First-principles data

1. HfVAl2 (I4/mmm): PBEsol bulk modulus K 131 GPa
2. NbS2 (R-3m), -1.5% biaxial strain in the (0001) plane: r2SCAN D(E) averaged from about 0.2 eV below to about 0.2 eV above E_F 0.558 states/eV per atom, average Fermi velocity 4.653 10⁵ m/s
3. InGa4AlNSb5 (Cm, no. 8): PET-OMat-S (machine-learned potential) polycrystalline shear modulus in the Voigt-Reuss-Hill approximation 26.75 GPa, Young's modulus (Voigt–Reuss–Hill average) 67.63 GPa, Poisson's ratio (Voigt–Reuss–Hill average) 0.264, longitudinal wave velocity of the polycrystalline aggregate 3.972 km/s, transverse sound velocity v_t of the polycrystalline aggregate 2.249 km/s, Debye temperature from elastic wave velocities 247.3 K
4. 2H-MoTe2 (P63/mmc): rVV10 (remark: without LO-TO splitting) maximum zone-center phonon frequency (no LO-TO splitting) 273 cm-1; vs observed: highest zone-centre phonon 290 cm⁻¹ (micro-Raman)
5. BaMgGaSn2 (I-4m2, no. 119): r2SCAN D(E) averaged from about 0.2 eV below to about 0.2 eV above E_F 0.444 states/eV per atom
6. Cd3Zn3Te5Se (Cm, no. 8): r2SCAN+rVV10 atomic volume 29.6 Å³ per atom
7. AlInGa2N2As2 (Pm): r2SCAN distance from gallium to the closest atom in its first coordination shell 1.946 Å, maximum first-shell Ga–neighbour separation r_max 2.027 Å
8. Hf2CN4 (P-3m1, no. 164): PBE0 theoretical energy gap 4.33 eV
9. Sr2Ru4Ge2AsP (Amm2, no. 38), -1% (100) biaxial strain: rev-vdW-DF2 D(E) averaged from about 0.2 eV below to about 0.2 eV above E_F 0.448 states/eV per atom
10. Zr2Co2Zn (C2/m): AM05 D(E) averaged from about 0.4 eV below to about 0.4 eV above E_F 0.917 states/eV per atom
11. CrMo2Co6Zn3 (Cmmm): HSE06 heat of formation 0.50 eV/atom
12. YRhPO (P4/nmm): PBEsol+DMFT largest screened d-shell local moment in the paramagnetic phase 0.120 Bohr magnetons, largest instantaneous d-shell moment m_inst 1.205 Bohr magnetons, quasiparticle mass enhancement factor m*/m_b 1.113